crystal  symmetry  case  method  remark  result  experiment
monoclinic Cu3AgCd2Si2Se8  C2  -  OFR2  doubtful: it includes the strain energy of another functional's geometry  formation energy from the elements -0.39 eV/atom  -
rhombohedral VFe5Al2  R-3m  -  HISS  doubtful: the run may have ended in a false, metastable or unconverged electronic or spin state  net spin moment 0.60 μB per atom  -
trigonal VTa2TiN4  P3m1  -  MACE-MPA-0 (machine-learned potential)  -  B_0 333 GPa  -
monoclinic C  C2/m  +1% uniaxial strain along [100]  mBJ  -  direction-averaged hole mass m_h (harmonic mean) 0.548 m₀  unstrained C (diamond, Fd-3m): hole mass = 0.75 m_e (Hall effective mass)
orthorhombic NiMnSb2O8  Cmmm  -  LDA  -  computed energy gap 0.00 eV  -
monoclinic PdNi2AuIn6  Pm  -  r2SCAN  -  formation energy from the elements -0.28 eV/atom  -
tetragonal MgV4Co5  P4/mmm  -  r2SCAN  -  optical reflectance for 589 nm light 56.21 %  -
monoclinic Ba2InSbP  P2_1/m  at 0.5 GPa  r2SCAN  -  length of lattice vector a 8.177 Å; lattice parameter b 4.592 Å; c 10.17 Å; ρ 5.032 g/cc; mean distance to the closest neighbouring atom 2.853 Å; minimum first-shell coordination distance d_min of P 2.508 Å  -
monoclinic C2H7NS  Cc  -  rVV10  -  volume per atom 9.4 Å3/atom  volume = 9.54 Å³/atom (193 K, diffraction)
Ba2GeSe4  P21/m  +1% biaxial strain in the (100) plane  HSE06  -  computed minimum direct energy gap 2.485 eV  -
tetragonal Ru4FeAl3  P4/mmm  -0.75% uniaxial strain along [001]  PBEsol  -  near-Fermi-level density of states (DOS, window half-width ≈ 0.4 eV) 0.655 states/eV per atom; highest spin magnetic moment among all atomic sites 2.441 Bohr magnetons; strain-induced change in total energy 0.661 meV atom⁻¹; uniaxial stress (tension positive) -1.936 GPa  -
hexagonal CaIrO3  P6_322  +1.5% biaxial strain in the (0001) plane  r2SCAN+SOC  -  near-Fermi-level density of states (DOS, window half-width ≈ 0.2 eV) 0.347 states/eV per atom; ⟨σ_∥⟩ (tension positive) 2.600 GPa  -